First-principles data

formula, symmetry, functional, theoretical Eg [eV], observed
TiVMoAl, F-43m, r²SCAN, 0.0, -
Sc3CS2, C2/m, HSE06, 0.0, -
CsCeHgBr6, P312, HSE06, 3.1, -
Sr2CrAmO6, P21/c, HSE06, 1.8, -
cobalt mononitride, F-43m, HSE06, 0.0, -
Cs2PbNb6Cl18, R-3, HSE06, 1.6, -
Mg2CoCr3S8, R-3m, HSE06, 2.0, -
In2GaNpBr6, R3, HSE06, 3.3, -
Ca2GaNbO6, C2/m, HSE06, 5.1, -
MgIn2IrO6, R3, HSE06, 1.5, -
K2SrNpTe4, P2/m, HSE06, 1.1, -
Ba2ZnSnSe5, Cmc21, HSE06, 0.7, -
SrCaSn3, Cmcm, HSE06, 0.0, -
Ca2TiMoO6, P-1, r2SCAN+U, 1.3, -
FrPtIO6, P312, HSE06, 3.8, -
Ba2CaSbO6, R-3, HSE06, 0.2, -
Sr2ScCrO6, C2/m, r2SCAN+U, 0.2, -
Zr2Co12Si7, P-6, r²SCAN, 0.0, -
Ba2UO4, Pbam, HSE06, 1.7, -
Mg3Zn2As4, C2/m, HSE06, 0.0, -
K2BaBiH, P4/mmm, HSE06, 1.0, -
NiCr2PaO8, I-4m2, HSE06, 1.9, -
TlUGeO5, C2/c, HSE06, 3.5, -
CeTiF7, P21, HSE06, 2.6, -
2H-NbS2, P63/mmc, HSE06, 0.0, "band gap 0 eV (a metal, no gap)"
BaSr3Ag, P21/m, r²SCAN, 0.0, -
C2H7CmO8S, P-1, r2SCAN+rVV10, 4.4, -
C13H9FO3, P-1, HSE06, 4.0, -
tin(II) carbonate, Pnma, HSE06, 4.8, -
Eu2Ge, Pnma, r²SCAN, 0.0, -
C8H8CuF6N4Sb, P-1, HSE06, 3.0, -
Li4FeW2SbO12, P1, HSE06, 3.3, -